crystal; symmetry; case; measured; theory; remark; result
TiPtNiZn; I-4m2, tetragonal; -; -; vdW-DF-cx; without LO-TO splitting; highest-frequency Γ mode without LO–TO splitting 280 cm⁻¹
NaCuAsO4; I-4, tetragonal; -; -; r2SCAN meta-GGA; -; "orientationally averaged effective hole mass (harmonic average) 3.562 m₀; largest local magnetic moment (spin contribution) 0.705 μ_B"
LiNbO3-type ZnGeO3; R3c; +2% uniaxial strain along [11-20], other dimensions held; -; DFT (PBEsol); -; "E_strained − E_unstrained 4.499 meV/atom; σ (uniaxial, tension positive) 7.381 GPa"
NiAs-type SnCu; -; -; -; HSE06 hybrid DFT; without LO-TO splitting; highest-frequency Γ mode without LO–TO splitting 225 cm⁻¹
Sn4GeSi3; R3m; -; -; DFT (PBEsol); -; V/N 27 Å^3/atom
CoMo3; Immm; +1% uniaxial strain along [001]; -; HISS; -; V/N 15 Å^3/atom
K4H2ClBr; P2/m; -; -; HSE06 hybrid DFT; -; theoretical bandgap 4.6 eV
PtNi2; Cmcm, orthorhombic; -; -; DFT (PBEsol); -; theoretical bandgap 0.0 eV
Ga3Al4P7; R3m, rhombohedral; -; -; DFT (PBEsol); -; formation enthalpy -0.5 eV/atom
MgZr3Au2NiAl2; Amm2, orthorhombic; -; -; HSE06 hybrid DFT; -; theoretical bandgap 0.0 eV
Sc3SbGa4O12; P2, monoclinic; -; -; HSE06 hybrid DFT; -; "mean separation ⟨d⟩ between scandium and its 6 closest neighbors 2.156 angstrom; mean separation ⟨d⟩ between antimony and its 6 closest neighbors 2.308 angstrom"
Sr2Mg4Pt2SnPb; Amm2, orthorhombic; -; -; HSE06 hybrid DFT; -; "density of states within about 0.4 eV of the Fermi energy 0.424 states/eV per atom; highest Gamma-point phonon wavenumber of the calculated cell 258.6 cm⁻¹"
Y3PBi2; P-3m1, trigonal; -; -; r2SCAN meta-GGA; -; density of states within about 0.2 eV of the Fermi energy 0.164 states/eV per atom
Hg5SSeTe3; R3m, rhombohedral; +2% uniaxial strain along [0001]; -; r2SCAN meta-GGA; -; frequency of the lowest Γ-point optical mode (negative values denote imaginary frequencies) 14.27 cm⁻¹
Ba3Y; Cmmm, orthorhombic; -; -; HSE06 hybrid DFT; -; "density of states within about 0.2 eV of the Fermi energy 0.973 states/eV per atom; mean Fermi speed 2.561 10⁵ m/s"
ZrZn2Ga; Fm-3m; -; -; DFT (PBEsol); without LO-TO splitting; highest-frequency Γ mode without LO–TO splitting 192 cm⁻¹
MgGeSe2; P63mc, hexagonal; -; -; r2SCAN meta-GGA; doubtful: it includes the strain energy of another functional's geometry; formation enthalpy -0.7 eV/atom
γ-TiCu; P4/nmm; +4.5% shear strain between [100] and [001]; -; r2SCAN meta-GGA; -; "avg. NN distance r_NN 2.537 angstrom; shortest bond length from Cu to its first coordination sphere 2.493 angstrom; largest Cu–ligand distance in the first coordination shell 2.718 angstrom"
Y3ZrN4; Cmmm, orthorhombic; -; -; r2SCAN-L; -; density of states within about 0.2 eV of the Fermi energy 0.150 states/eV per atom
γ-copper iodide; F-43m, cubic; -; highest zone-centre phonon = 133 cm⁻¹ (single crystal, 80 K, Raman); SOGGA; without LO-TO splitting; highest-frequency Γ mode without LO–TO splitting 151 cm⁻¹
Rh6Cu3Sn2Si; Immm, orthorhombic; -; -; DFT (PBEsol); -; "density of states within about 0.4 eV of the Fermi energy 0.498 states/eV per atom; modulus of rigidity (Hill average) 73.98 GPa; E_VRH 199.3 GPa; highest Gamma-point phonon wavenumber of the calculated cell 316.9 cm⁻¹; mixing enthalpy with respect to Fm-3m Rh2CuSi and Fm-3m Rh2CuSn -0.180 meV/atom; Poisson's ratio (Hill) 0.347"
TiCu2Ir; Fm-3m, cubic; -; -; DFT (PBEsol); doubtful: the cell is unstable against strain in DFT; "C11 85.46 GPa; C12 274.9 GPa; C44 110.6 GPa"
calcium titanate-type magnesium aluminate; -; +0.75% uniaxial strain along [100]; -; HISS; -; theoretical bandgap 8.4 eV
Ru4Al3Si; Pmmm, orthorhombic; -; -; HSE06 hybrid DFT; without LO-TO splitting; highest-frequency Γ mode without LO–TO splitting 367 cm⁻¹